Hf₂VNbSi₄ in Pmmm by PBE → ΔE_f -0.34 eV/atom
calcium difluoride in Fm3̄m by GW (G0W0 from PBE) → calculated energy gap 10.34 eV; vs expt.: band gap = 12.0 eV (fluorite)
manganese ditelluride in Pa3̄ by PBE → cell volume per atom 24.9 Å³/atom; vs expt.: volume = 27.89 Å³/atom (diffraction)
TiHfCN in P4/mmm by SevenNet-l3i5 (machine-learned potential) (remark: without LO-TO splitting) → highest-frequency Γ mode without LO–TO splitting 592 1/cm
Sn₃C₂Ge in Cmc2₁ by PBE → ΔE_f 0.80 eV/atom
ZrNbSe2Te2 in P2/m by r2SCAN+SOC (remark: doubtful: it includes the strain energy of another functional's geometry) → ΔE_f -0.94 eV/atom
Ti₂N₂ClBr in Pmm2, (001) biaxial strain, ε = +1.5% by PBE+D3(BJ) → cell length a 3.347 angstrom, b lattice parameter 3.988 angstrom, cell length c 7.908 angstrom, density 3.761 g/cm3, average nearest-neighbor distance 2.182 angstrom, minimum distance from N to its nearest neighbors 2.005 angstrom
CSiO4 in Cmmm by PBE (remark: without LO-TO splitting) → highest-frequency Γ mode without LO–TO splitting 991 1/cm
TaWCo₄ in P6̄m2 by rSCAN → electronic density of states near the Fermi level (within about 0.4 eV) 1.378 states/eV per atom
RuFe₂Pt in P4/mmm by PBEsol (remark: not the ground state) → magnetic moment 1.43 μB/atom
B2 AuCd in Pm3̄m, (001) biaxial strain, ε = +1.6% by PBEsol → density 14.04 g/cm3, average nearest-neighbor distance 2.876 angstrom, minimum distance from Cd to its nearest neighbors 2.876 angstrom, maximum distance from Cd to its first-shell neighbors 2.876 angstrom, out-of-plane strain ε_⊥ for the (001) orientation -3.138 %; vs expt.: unstrained AuCd (trigonal, P31m): density = 14.02 g/cm³ (298 K, X-ray density, X-ray diffraction)
ZrTaWC3 in P-3m1, -2.4% uniaxial strain along [1-100], other dimensions held by PBEsol → electronic density of states near the Fermi level (within about 0.4 eV) 0.318 states/eV per atom, strain energy per atom 12.45 meV/atom, uniaxial stress σ (positive in tension) -14.86 GPa